Computed values

At the PBE+D3(BJ) level, a 2D slab of monoclinic Ge₅SiP₆ (Cm) (2 monolayers) shows a calculated VBM–CBM gap of 0.80 eV.
At the PBEsol level, hexagonal Co₆MgSi₆ (P6/mmm) shows an E_form of -0.56 eV atom⁻¹.
According to PBEsol, fluorite-type Al₂Pt (Fm-3m) has an average DOS within approximately ±0.2 eV of the Fermi level of 0.396 states/eV per atom and an average vF of 9.912 10⁵ m/s.
According to WC, trigonal Ga₂CO (11-20) (P3m1) (film thickness 6.6 Å) has an ionization energy of 5.20 eV.
At the LDA level, Pt2Mo-type Ni₂V (1 1 0) (film thickness 8.1 Å) shows an average DOS within approximately ±0.2 eV of the Fermi level of 1.209 states/eV per atom.
According to PBEsol, trigonal W₃TiC₂N₂ (P3m1) has an average DOS within approximately ±0.4 eV of the Fermi level of 0.321 states/eV per atom.
At the PET-OMat-S+D3(BJ) (machine-learned potential) level, trigonal Cd₆S₃TeSe₂ (P31m) shows an isotropic shear modulus μ (Hill approximation) of 13.67 GPa, a VRH-averaged elastic modulus E of 37.68 GPa, a highest Γ-point phonon frequency of the simulation cell of 264.7 cm-1, a Cd₂SSe–Cd₂STe mixing energy (P3m1 endmembers as reference) of -1.050 meV atom⁻¹, a Poisson's ratio (Voigt–Reuss–Hill average) of 0.379 and a polycrystalline longitudinal elastic wave velocity vl of 3.648 km/s.
At the r2SCAN level, rhombohedral SnPb₄Se₄Te (R3m) (remark: doubtful: it includes the strain energy of another functional's geometry) shows an E_form of -0.60 eV atom⁻¹.
At the PBEsol level, the neutral Nb vacancy (site 3 of 3) in monoclinic Nb₂TaC₃ (P2/m) (supercell of 24 atoms) shows an average DOS within approximately ±0.4 eV of the Fermi level of 0.310 states/eV per atom.
According to r2SCAN, orthorhombic FeSe₂ (1 0 0) (film thickness 11.8 Å) has a workfunction of 4.66 eV.
At the PBEsol level, a neutral Si vacancy (site 2 of 2) in Sn3GeSi2N8 (Pm) (28-atom cell) (remark: doubtful: the moment doesn't fit the electron count, so bands are partly filled on this k-mesh) shows a calculated largest eigenvalue gap in the neighborhood of the Fermi level of 0.479 eV and a calculated HOMO-LUMO energy gap ΔEHL of 0.000 eV.
At the LDA+U level, wurtzite ZnO (10-10) (P6₃mc) (film thickness 5.6 Å) shows a CBM depth below vacuum of 4.86 eV. As measured, the (10-10) surface of ZnO (P63mc) has an electron affinity of 4.6 eV ((10-10) face).
According to r2SCAN, orthorhombic PdIrSi₂ (1 0 0) (Pmn2₁) (film thickness 7.0 Å) (remark: doubtful: it includes the strain energy of another functional's geometry) has a surface formation energy of 1.99 J/m².
According to PBE, rutile-type CrO₂ has a unit cell dimension a of 4.448 angstrom, a unit-cell parameter c of 2.925 angstrom, a density ρ of 4.822 g/cm^3, a mean nearest-neighbor separation of 1.909 angstrom and a shortest interatomic distance of 1.909 angstrom. As measured, CrO2 (P42/mnm) has a = 4.423, c = 2.918 Å (rutile, powder XRD) and a density of 4.83 g/cm³ (rutile).
At the MACE-MPA-0 (machine-learned potential) level, triclinic Fe₂SbAsS₂ (0 1 0) (P-1) (film thickness 5.4 Å) shows a surface formation energy of 0.69 J/m².
At the PET-OMat-S+D3(BJ) (machine-learned potential) level, monoclinic Sc₂CaTe₂Se₂ (P2/m) shows a B0 of 44 GPa.
According to r²SCAN+D3(BJ), a neutral Na vacancy in NaTiO2 (R3m) (28-atom cell) has an average DOS within approximately ±0.4 eV of the Fermi level of 0.443 states/eV per atom.
According to PET-OMat-S (machine-learned potential), orthorhombic AlNi₂Y₂ (Immm) has an atomic volume of 18.8 A^3/atom.
At the AM05 level, orthorhombic Mo₂Ta (1 1 0) (Fmmm) (film thickness 6.6 Å) shows an average DOS within approximately ±0.2 eV of the Fermi level of 1.102 states/eV per atom.
At the EAM (force field) level, the (001) surface of Ta2Mo (Fmmm) (6.8 Å film) shows a surface formation energy of 2.14 J/m².
At the rev-vdW-DF2 level, orthorhombic Ge₂Si (1 0 0) (Pmn2₁) (5.9 Å thick hydrogen-passivated film) shows an ionization energy of 4.78 eV.
According to r2SCAN, cotunnite HfO₂ (0 0 1) (film thickness 13.0 Å) has a mean nearest-neighbor separation of 2.060 angstrom, a distance between the top and bottom atomic planes of the slab of 12.99 angstrom and a shortest interatomic distance of 1.973 angstrom.
At the PET-OMat-S (machine-learned potential) level, rhombohedral ordered Cd₀.₄Zn₀.₆S₀.₆Te₀.₄ (R3m) shows an elastic stiffness c44 of 18.55 GPa, a Poisson's ratio (Voigt–Reuss–Hill average) of 0.320, a polycrystalline longitudinal elastic wave velocity vl of 3.883 km/s, a transverse sound velocity vt of the polycrystalline aggregate of 1.997 km/s and an elastic Debye temperature θD of 224.2 K.
At the HSE06@PBE level, rhombohedral Mg₉Te₈S (R3m) (distant pair) shows a calculated largest eigenvalue gap in the neighborhood of the Fermi level of 3.119 eV and a calculated HOMO-LUMO energy gap ΔEHL of 3.119 eV.
At the HSEsol level, trigonal ordered WS₀.₅Se₁.₅ (P3m1) shows a calculated largest eigenvalue gap in the neighborhood of the Fermi level of 1.342 eV and a calculated HOMO-LUMO energy gap ΔEHL of 1.342 eV.
At the HSE06@PBE level, a sheet of SnSSe (P63mc) (1 layer) shows a calculated direct band gap of 2.099 eV.
At the HSE06 level, a 2D slab of monoclinic As₂Se₃ (C2/m) (number of layers: 1) shows a calculated VBM–CBM gap of 1.26 eV. In experiments on bulk As2Se3 (amorphous), the optical gap is 1.7 eV (optical absorption edge).
According to optB88-vdW, TiNiGeV (Pmn21) has an atomic volume of 13.9 A^3/atom.
According to PBEsol, orthorhombic Sc₂ZrN₃ (Immm) has a density ρ of 5.432 g/cm^3, a mean nearest-neighbor separation of 2.245 angstrom, a unit cell dimension a of 3.183 angstrom, a cell parameter along the b axis of 4.492 angstrom, a unit-cell parameter c of 9.543 angstrom and a mean bond length at the Zr site for 6-fold coordination of 2.245 angstrom.
According to MACE-MPA-0 (machine-learned potential), monoclinic ordered Na₀.₅Li₀.₅Ta₀.₅Nb₀.₅O₃ (C2) has an E_form of -2.68 eV atom⁻¹.
According to vdW-DF-C09, a 2D slab of monoclinic MoNbS₄ (C2/m) (2 monolayers) has an average DOS within approximately ±0.2 eV of the Fermi level of 0.506 states/eV per atom.
According to PBE, orthorhombic ZrHfS₃O (Amm2) has a calculated VBM–CBM gap of 0.00 eV.